First-principles data

According to LDA, Al$_6$CuAg (P4/mmm, No. 123) (under biaxial strain of -0.8% in the (001) plane) has a strain along the (001) plane normal of 0.768 %.

At the PW91 level, a 2D form of SnTaS$_3$Se (+1% in-plane biaxial strain) (remark: doubtful) shows a work function Φ of 5.49 eV.

At the PBEsol level, CrMoW$_2$N$_4$ (P3m1, No. 156) shows an enthalpy of formation of -0.51 eV per atom.

At the PET-OMat-S (machine-learned potential) level, antifluorite magnesium plumbide (remark: without LO-TO splitting) shows a highest Γ-point phonon frequency of 194 cm-1.

According to PBE, Ga$_2$CaP$_2$ (P6$_3$/mmc, No. 194) (under 1 GPa pressure) has a minimum optical phonon frequency ω$_{min}$ at the Γ point (imaginary modes negative) of 54.77 cm-1.

At the PBE level, Cu$_2$MgSiO$_4$ (P$\bar{3}$m1, No. 164) (under 2 GPa pressure) shows a length of lattice vector a of 2.936 Å, a unit-cell parameter c of 11.63 Å, a volumetric mass density of 4.655 g/cm^3, a mean nearest-neighbour distance of 1.854 Å, a minimum distance from Mg to its nearest neighbors of 2.028 Å and a maximum first-shell bond length around magnesium of 2.028 Å.

According to r2SCAN, InBa (Pm$\bar{3}$m, No. 221) has a D(E) averaged from about 0.2 eV below to about 0.2 eV above E$_F$ of 0.729 states/eV per atom and an avg. Fermi velocity v$_F$ of 5.780 10⁵ m/s.

At the SevenNet-l3i5 (machine-learned potential) level, CaH$_{12}$O$_6$I$_2$ (P321, No. 150) shows a G$_{Hill}$ of 7.87 GPa, a Young's modulus E in the Hill approximation of 20.24 GPa, a C11 of 30.65 GPa, a C12 of 18.11 GPa, a C13 of 6.52 GPa and a C33 of 23.24 GPa.

At the r2SCAN+D3(BJ)-ATM level, ReW$_3$S$_8$ (Pmm2, No. 25) (+1.2% axial strain in the [001] direction) shows an atomic volume of 18.3 Å^3/atom.

In the lab, FeLaGe3 (I4mm) shows a volume of 19.01 Å³/atom (295 K, diffraction). At the PET-OMat-S (machine-learned potential) level, FeLaGe$_3$ (I4mm, No. 107) shows an atomic volume of 19.1 Å^3/atom.

At the r2SCAN level, HfSnPtSe6 (P3m1) (+1% uniaxial strain along [1-100]) (remark: doubtful: so small a gap may close between the k-points) shows a calculated band gap of 0.05 eV.

According to LDA, Sc$_5$Y$_2$N$_7$ (R$\bar{3}$m, No. 166) (under biaxial strain of +3% in the (0001) plane) has a length of lattice vector a of 3.314 Å, a unit-cell parameter c of 54.33 Å, a volumetric mass density of 4.828 g/cm^3, a mean nearest-neighbour distance of 2.297 Å, a minimum distance from Y to its nearest neighbors of 2.375 Å and a maximum first-shell bond length around yttrium of 2.375 Å.